Computed values

| Formula | Symmetry | Case | experimental value | Functional | Remark | Result |
|---|---|---|---|---|---|---|
| C15 SrPd2 | - | neutral N in an interstitial position (N(i)), 24 atoms per supercell | - | r2SCAN meta-GGA | - | density of states within about 0.4 eV of the Fermi level 0.399 states/eV per atom |
| cubic In4Sb3N | P-43m, #215 | - | - | r2SCAN meta-GGA | - | density of states within about 0.4 eV of the Fermi level 0.360 states/eV per atom |
| perovskite CaNiH3 | - | - | - | SCAN | - | density of states within about 0.4 eV of the Fermi level 0.162 states/eV per atom |
| cubic MnFeNi6 | Fm-3m, #225 | - | - | r2SCAN meta-GGA | - | density of states within about 0.4 eV of the Fermi level 0.516 states/eV per atom; spin polarisation near the Fermi level -42.38 %; largest spin moment on one atom 3.521 μB |
| Ta2NbC3 | I4/mmm | neutral Nb vacancy, 30-atom cell | - | DFT (PBEsol) | - | density of states within about 0.4 eV of the Fermi level 0.270 states/eV per atom |
| hexagonal Ba2Ag2CS | P-6m2, #187 | As-for-C substitution (As(C)), substituted fraction x = 1/4 | - | DFT (PBEsol) | doubtful | density of states within about 0.4 eV of the Fermi level 0.287 states/eV per atom |
| Ti4CN3 | Pmmm | - | - | LAK | - | density of states within about 0.4 eV of the Fermi level 0.340 states/eV per atom |
| CoAl | R-3m | - | - | DFT-LDA | - | density of states within about 0.4 eV of the Fermi level 1.014 states/eV per atom; spin polarisation near the Fermi level -15.04 %; largest spin moment on one atom 0.366 μB |
| MoSi3C4 | P3m1 | - | - | GFN1-xTB (tight binding) | doubtful: the average over energy may be far from the value at the Fermi level itself, and can even change the other way | density of states within about 0.4 eV of the Fermi level 0.431 states/eV per atom |
| NiAs-type AlP | P63/mmc | under -0.5% of biaxial strain in the (0001) plane | - | PBE+D4 | doubtful | density of states within about 0.4 eV of the Fermi level 0.168 states/eV per atom |
| trigonal Ga3AlN3P | P3m1, #156 | Hg-for-Ga substitution (Hg(Ga)) (site 3 of 3), substituted fraction x = 1/12 | - | DFT-LDA | - | density of states within about 0.4 eV of the Fermi level 0.069 states/eV per atom |
| orthorhombic NiCuZn2 | Pmmm, #47 | in-plane biaxial strain of -2.4%, (010)-oriented, i.e. {001} in the tetragonal setting | - | DFT (PBEsol) | - | density of states within about 0.4 eV of the Fermi level 0.385 states/eV per atom |
| Ag3Pd | Pm-3m | - | - | DFT (PBE) | - | density of states within about 0.4 eV of the Fermi level 0.286 states/eV per atom |
| tetragonal NbCo2Ni | P4/mmm, #123 | Zr-for-Nb substitution (Zr(Nb)), 25% Zr substitution | - | DFT-LDA | - | density of states within about 0.4 eV of the Fermi level 0.903 states/eV per atom; net spin moment of the cell 3.574 μB; largest spin moment on one atom 0.435 μB |
| ZrTiSi4 | Pm | - | - | SCAN | - | density of states within about 0.4 eV of the Fermi level 0.253 states/eV per atom |
| monoclinic Ta2W4CN5 | Cm, #8 | - | - | r2SCAN meta-GGA | - | density of states within about 0.4 eV of the Fermi level 0.391 states/eV per atom; energy of mixing from TaW2N3 and TaW2C3 in the Amm2 structure -41.42 meV/atom |
| cubic iron chromium sulfide (FeCr2S4) | Fd-3m, #227 | - | ordered moment 4.2 μB (powder, for Fe, neutron diffraction) | DFT (PBEsol) | - | density of states within about 0.4 eV of the Fermi level 0.520 states/eV per atom; spin polarisation near the Fermi level 77.60 %; largest spin moment on one atom 2.663 μB |
| alpha-sodium ferrite | - | P-for-O substitution (P(O)), substituted fraction x = 1/14 | - | r2SCAN meta-GGA | not the ground state | density of states within about 0.4 eV of the Fermi level 0.182 states/eV per atom; spin polarisation near the Fermi level -94.72 %; net spin moment of the cell 30 μB; largest spin moment on one atom 3.890 μB |
| rhombohedral nickel disilicide (NiSi2) | R-3m, #166 | Sb-for-Si substitution (Sb(Si)), -2% equibiaxial strain parallel to (111), Sb doping level 6.25% | - | DFT-LDA | - | density of states within about 0.4 eV of the Fermi level 0.311 states/eV per atom |
| rhombohedral TiNbRu4Al2 | R-3m, #166 | Sn-for-Nb substitution (Sn(Nb)), substituted fraction x = 1/4 | - | r2SCAN meta-GGA | - | density of states within about 0.4 eV of the Fermi level 0.450 states/eV per atom |
| orthorhombic TiIrO4 | Cmmm, #65 | neutral Ti vacancy defect (Vac(Ti)), 24 atoms per supercell | - | PW91 | - | density of states within about 0.4 eV of the Fermi level 0.524 states/eV per atom |
| hexagonal BaTaS3 | P6_3/mmc, #194 | Nb-for-Ta substitution (Nb(Ta)), 25% Nb substitution | - | DFT (PBEsol) | doubtful | density of states within about 0.4 eV of the Fermi level 0.269 states/eV per atom |
| orthorhombic HfTiMo2Si4 | Pmm2, #25 | Ge-for-Si substitution (Ge(Si)) (next to 2 Hf, 3 Mo, 6 Si and 1 Ti), 25% Ge substitution | - | DFT (PBE) | - | density of states within about 0.4 eV of the Fermi level 0.625 states/eV per atom |
| 1T-titanium diselenide | P-3m1, #164 | P-for-Se substitution (P(Se)), 12.5% P substitution | - | DFT-LDA | - | density of states within about 0.4 eV of the Fermi level 0.314 states/eV per atom |
| NbMoAl6 | P4/mmm | neutral Al vacancy (next to 8 Al and 4 Nb), 32-atom cell | - | r2SCAN meta-GGA | doubtful | density of states within about 0.4 eV of the Fermi level 0.240 states/eV per atom |
| trigonal WNbS2Se2 | P3m1, #156 | - | - | GFN1-xTB (tight binding) | - | density of states within about 0.4 eV of the Fermi level 0.523 states/eV per atom |
| rhombohedral TiTaCN | R3m, #160 | P-for-N substitution (P(N)), 14.3% P substitution | - | DFT (PBE) | - | density of states within about 0.4 eV of the Fermi level 0.346 states/eV per atom |
| trigonal Cu3Zn2Pd | P-3m1, #164 | - | - | DFT (PBEsol) | - | density of states within about 0.4 eV of the Fermi level 0.314 states/eV per atom; shear modulus (Hill average) 32.79 GPa; Young's modulus (Hill average) 91.70 GPa; highest zone-centre vibration of the computed cell 238.7 cm⁻¹; Drude plasma energy (mean over directions) 7.856 eV; Drude plasma energy (in the basal plane) 8.313 eV |
| trigonal SnSiGe2 | P3m1, #156 | Sb-for-Sn substitution (Sb(Sn)), +2% biaxial strain in the (0001) plane, 1/9 doping | - | DFT (PBE) | doubtful | density of states within about 0.4 eV of the Fermi level 0.137 states/eV per atom |
| NbWSe2Te2 | P3m1 | In substituting for W, 1 in 4 | - | rev-vdW-DF2 | - | density of states within about 0.4 eV of the Fermi level 0.695 states/eV per atom |
| trigonal TiNi3As4 | P-3m1, #164 | - | - | DFT (PBE) | - | density of states within about 0.4 eV of the Fermi level 0.509 states/eV per atom |
| trigonal SnGeSe4 | P-3m1, #164 | - | - | r2SCAN+D3(BJ) | doubtful: the average over energy may be far from the value at the Fermi level itself, and can even change the other way | density of states within about 0.4 eV of the Fermi level 0.131 states/eV per atom |